DFT (r2SCAN) predicts that Ag2CdSnS4 in I-42m has a calculated band gap of 0.6 eV.

DFT (PBEsol) predicts that GaAl2BN4 in I-4 (-1% biaxial strain in the (001) plane) has a calculated band gap of 3.0 eV.

r²SCAN+D4 predicts that Li₅NBr₂ in Immm, No. 71 has a calculated band gap of 2.8 eV.

DFT (LDA) gives SnSi3 in P-6m2 (+0.5% uniaxial strain along [0001]) a calculated band gap of 0.0 eV.

r²SCAN50 gives MgZn₂O₃ in P-3m1, No. 164 a calculated band gap of 7.3 eV. Experimentally, MgZn2O3 (alloy, P63mc) has a band gap of 3.99 eV (film, optical transmission).

DFT (LDA) gives Rb₄GaI₅ in I4, No. 79 a calculated band gap of 3.2 eV.

DFT (r2SCAN) gives RbKSe6 in C2/m a calculated band gap of 0.0 eV.

hybrid DFT (HSE06) gives wurtzite BP in P63mc (-1.6% uniaxial strain along [0001]) a calculated band gap of 1.8 eV. In the lab, unstrained BP (adamantine, F-43m) shows a band gap of 2.0 eV (300 K).

hybrid DFT (HSE06) predicts that Ag2SnSeTe2 in Cmc21 has a calculated band gap of 0.6 eV.

DFT (r2SCAN) predicts that IrAg₂CuAl₄ in P3m1, No. 156 (-1.6% uniaxial strain along [11-20]) has a calculated band gap of 0.0 eV.

ωB97X predicts that MgHg₂Se₃ in P6₃mc, No. 186 has a calculated band gap of 4.7 eV.

HISS+SOC gives Sr₂ScTaO₆ in I4/m, No. 87 a calculated band gap of 5.8 eV.